Calculated properties

1. rhombohedral Sc<sub>2</sub>GeTe (space group R3m, #160): revTPSS atomic volume 22.8 Å³ per atom
2. trigonal strontium silver magnesium phosphide Sr<sub>3</sub>Ag<sub>2</sub>Mg<sub>2</sub>P<sub>4</sub> (space group P-3m1, #164), +1% isotropic strain within the (10-10) plane: PET-OMAD-S (machine-learned potential) atomic volume 23.0 Å³ per atom
3. cubic strontium aluminum vanadium oxide Sr<sub>2</sub>AlVO<sub>6</sub> (space group Fm-3m, #225): MS2 atomic volume 11.0 Å³ per atom
4. monoclinic SrZn<sub>2</sub>PbTeSe<sub>3</sub> (space group Pm, #6): PBEsol atomic volume 27.9 Å³ per atom
5. CsAuH2 (space group R-3m): PBEsol (remark: doubtful: it relaxed to a cell whose proportions differ from the given one's by over 8%) atomic volume 27.4 Å³ per atom
6. tetragonal silver zinc hafnium telluride Ag<sub>2</sub>ZnHfTe<sub>4</sub> (space group I-42m, #121): MS-PBEl atomic volume 31.8 Å³ per atom
7. hexagonal magnesium platinum gallium germanide Mg<sub>3</sub>PtGa<sub>3</sub>Ge<sub>2</sub> (space group P-62m, #189): optB88-vdW atomic volume 18.6 Å³ per atom
8. cubic intermetallic VIr<sub>3</sub> (space group Pm-3m, #221), at p = 9 GPa: PBEsol atomic volume 13.4 Å³ per atom; vs expt.: VIr3 (Pm-3m) at ambient pressure: volume = 13.85 Å³/atom (diffraction)
9. rhombohedral Cd<sub>3</sub>HgS<sub>3</sub>Te (space group R3m, #160): r2SCAN+rVV10 atomic volume 27.3 Å³ per atom
10. monoclinic silver gold oxide AgAu<sub>2</sub>O<sub>2</sub> (space group C2/m, #12): r2SCAN atomic volume 16.6 Å³ per atom
11. InSbO4 (space group P21/c): r2SCAN atomic volume 12.2 Å³ per atom
12. tetragonal intermetallic Ta<sub>4</sub>NiCo (space group I422, #97), [001] axis strained uniaxially by +1%: r2SCAN atomic volume 15.4 Å³ per atom
13. BaI2 (space group I4/mmm): PBEsol+D3 atomic volume 44.9 Å³ per atom; vs expt.: BaI2 (Pnma): volume = 42.18 Å³/atom (diffraction)
14. rhombohedral titanium indium boride Ti<sub>2</sub>InB<sub>6</sub> (space group R-3m, #166): HSE06 atomic volume 9.3 Å³ per atom
15. orthorhombic gallium aluminum antimonide GaAlSb<sub>2</sub> (space group Pmm2, #25): PBEsol atomic volume 28.9 Å³ per atom
16. cubic Ag<sub>4</sub>Cl<sub>3</sub>Br (space group Pm-3m, #221): PET-MAD-S 1.6 (machine-learned potential) atomic volume 22.2 Å³ per atom
17. CdI2-type HfS<sub>2</sub>, [11-20] axis strained uniaxially by -3%: BEEF-vdW atomic volume 23.7 Å³ per atom
18. hexagonal lithium strontium phosphide LiSrP (space group P-6m2, #187): PBEsol atomic volume 21.8 Å³ per atom
19. tetragonal barium ruthenium rhodium silicide Ba<sub>2</sub>RuRhSi<sub>2</sub> (space group P-4m2, #115): PBEsol atomic volume 26.0 Å³ per atom
20. cubic platinum silicide PtSi<sub>2</sub> (space group Fm-3m, #225): PBEsol atomic volume 15.9 Å³ per atom
21. tetragonal intermetallic HfPd<sub>5</sub>Zn (space group P4/mmm, #123): TPSS atomic volume 16.0 Å³ per atom
22. cubic intermetallic TaNi<sub>2</sub>Al (space group Fm-3m, #225), +0.5% isotropic strain within the (001) plane: HSE06 atomic volume 13.1 Å³ per atom
23. TiSi3C4 (space group Amm2), +1.5% uniaxial strain along [010]: PET-OMAD-S (machine-learned potential) atomic volume 11.1 Å³ per atom
24. ZrHfGe2Sb2 (space group P4mm): BEEF-vdW atomic volume 21.3 Å³ per atom